Calculated properties

- Na2GaAlO4 (space group I-4): r2SCAN+D3(BJ) (remark: doubtful) hole conductivity effective mass (directional harmonic mean) 2.894 mₑ
- MgZn3O4 (space group P-43m), at 6 GPa: GLLB-SC theoretical electronic band gap 3.36 eV; vs expt.: MgZn3O4 (alloy, P63mc): band gap = 3.83 eV (film, optical absorption)
- LiInSb (space group P-3m1): PBEsol elastic stiffness constant C44 21.21 GPa, Poisson's ratio (Voigt–Reuss–Hill average) 0.266, polycrystalline longitudinal sound velocity 3.523 km s⁻¹, transverse elastic wave velocity in the polycrystal 1.989 km s⁻¹, Debye temperature from elastic wave velocities 219.0 K
- ZnCdTe2 (space group Pmc21): r²SCAN lowest zone-center optical phonon frequency (negative if imaginary) 31.29 cm⁻¹, lattice thermal conductivity at 300 K, averaged over x, y and z 5.559 W m-1 K-1, mean κ_lat of the monoisotopic crystal at T = 300 K 5.674 W m-1 K-1; vs expt.: Cd0.5Zn0.5Te (alloy, F-43m): thermal conductivity = 2.473 W/(m K) (295 K, photopyroelectric diffusivity and effusivity)
- CdBe3S2Te2 (space group Pm): r²SCAN lowest zone-center optical phonon frequency (negative if imaginary) 58.74 cm⁻¹
- Cu4Hg2SiGeS8 (space group Pm): SevenNet-l3i5 (machine-learned potential) heat of formation -0.34 eV/atom
- Ti6Ga2O (space group P-3m1): r2SCAN+D3(BJ) theoretical electronic band gap 0.00 eV
- TaRhFe (space group P63/mmc): r²SCAN density of electronic states g(E) within roughly 0.2 eV on either side of the Fermi level 0.567 states/eV per atom